According to DFT (LDA), ScNi₃ (Pm3̄m) (lattice parameters set to ScPd₃ values) has a magnetic moment of 0.10 Bohr magnetons per atom.
At the DFT (r2SCAN) level, Ag₃Mn₂FeO₆ (P3̄m1) shows a magnetic moment of 0.00 Bohr magnetons per atom.
According to PBE+U, CsGdZnTe3 (P21/m) has a magnetic moment of 0.00 Bohr magnetons per atom.
At the PBE+U level, CaZnFe₄O₈ (R3m) shows a magnetic moment of 0.71 Bohr magnetons per atom.
At the AM05 level, Mn₂PtNi₅ (P4/mmm) shows a magnetic moment of 1.15 Bohr magnetons per atom.
At the DFT-PBE level, V₆AuSi (Pm3̄) shows a magnetic moment of 0.25 Bohr magnetons per atom.
According to hybrid DFT (HSE06), CrMoCN (P3m1) ((0001) plane strained biaxially by -1%) has a magnetic moment of 0.28 Bohr magnetons per atom.
At the WC level, A15 vanadium-gallium (ferromagnetic (111) planes stacked antiferromagnetically) shows a magnetic moment of 0.00 Bohr magnetons per atom.
At the PW91 level, Cu₂MnGaSe₄ (I4̄) ((001) plane strained biaxially by +1.6%) shows a magnetic moment of 0.50 Bohr magnetons per atom.
At the DFT-PBEsol level, Cu₂CoAg (Pmmm) shows a magnetic moment of 0.40 Bohr magnetons per atom.
According to PW91, MnFe₂CoNi₈ (Pmm2) (+2.4% uniaxial deformation along [010]) has a magnetic moment of 1.30 Bohr magnetons per atom.
At the DFT (LDA) level, CoNi2RhAl4 (Imma) shows a magnetic moment of 0.02 Bohr magnetons per atom.
At the PBE+U level, Ba₃Mn₂O₇ (I4/mmm) shows a magnetic moment of 0.60 Bohr magnetons per atom.
According to DFT-PBE, ilmenite-type MnNiO3 (R-3) (+1.5% uniaxial strain along [1-100]) (remark: not the ground state) has a magnetic moment of 1.00 Bohr magnetons per atom. When unstrained MnNiO3 (R-3) is measured, the saturation moment per atom is 0.152 μB (0 K).
At the revPBE level, L10 iron palladium shows a magnetic moment of 1.66 Bohr magnetons per atom. Measurements on Fe0.5Pd0.5 (alloy, Fm-3m) find a saturation moment per atom of 1.604 μB.
According to DFT (r2SCAN), Cs2In2Fe2O7 (P-31m) has a magnetic moment of 0.00 Bohr magnetons per atom.
At the DFT-PBEsol level, CaLaRu₂O₆ (Fm3̄m) shows a magnetic moment of 0.27 Bohr magnetons per atom.
At the DFT-PBEsol level, MnFe₂Co₃ (Pmmm) (remark: doubtful) shows a magnetic moment of 0.77 Bohr magnetons per atom.
At the AM05 level, Fe₇Si₄ (P6̄m2) shows a magnetic moment of 0.96 Bohr magnetons per atom.
According to WC, LaFe₃Sn₂ (P6/mmm) ((0001) plane strained biaxially by +1.6%) has a magnetic moment of 1.06 Bohr magnetons per atom.
At the DFT (LDA) level, Y₃TiO₆ (P6̄2m) shows a magnetic moment of 0.07 Bohr magnetons per atom.
At the AM05 level, B20 manganese monosilicide (+3% uniaxial deformation along [110]) shows a magnetic moment of 0.46 Bohr magnetons per atom. In the lab, unstrained MnSi (P213) shows a saturation moment per atom of 0.2 μB (magnetization measurement).
At the TPSS level, CuInSn₂O₆ (Amm2) shows a magnetic moment of 0.01 Bohr magnetons per atom.
At the DFT (r2SCAN) level, NiPt (P-6m2) shows a magnetic moment of 0.56 Bohr magnetons per atom. Experimentally, Ni0.5Pt0.5 (alloy, Fm-3m) has a saturation moment per atom of 0.22 μB (average moment per atom).
According to DFT (r2SCAN), Tl₂Ti₇Cr₂O₁₉ (C2/m) has a magnetic moment of 0.19 Bohr magnetons per atom.
At the TPSS level, CrSb2 (Pnnm) (on the lattice of NiSb2) shows a magnetic moment of 0.90 Bohr magnetons per atom. Experiment gives unstrained CrSb2 (I4/mcm) a saturation moment per atom of 0.4 μB (saturation moment).
According to DFT-PBE, Ca₅Mn₂Sb₆ (Pbam) has a magnetic moment of 0.61 Bohr magnetons per atom.
According to PBE+U, CaV₄Ag₃O₁₂ (Im3̄) has a magnetic moment of 0.05 Bohr magnetons per atom.
At the DFT (LDA) level, chromium diselenide (Fd3̄m) shows a magnetic moment of 0.72 Bohr magnetons per atom.
At the DFT-PBE level, FeBiI (Pmn2₁) shows a magnetic moment of 0.58 Bohr magnetons per atom.
At the DFT-PBEsol level, PtCo₂Ni (P3m1) (uniaxial ε_[11̄00] = -2.4%, ε⊥ = 0) shows a magnetic moment of 1.08 Bohr magnetons per atom.
At the DFT (r2SCAN) level, PbCoAsO₅ (C2/m) shows a magnetic moment of 0.00 Bohr magnetons per atom.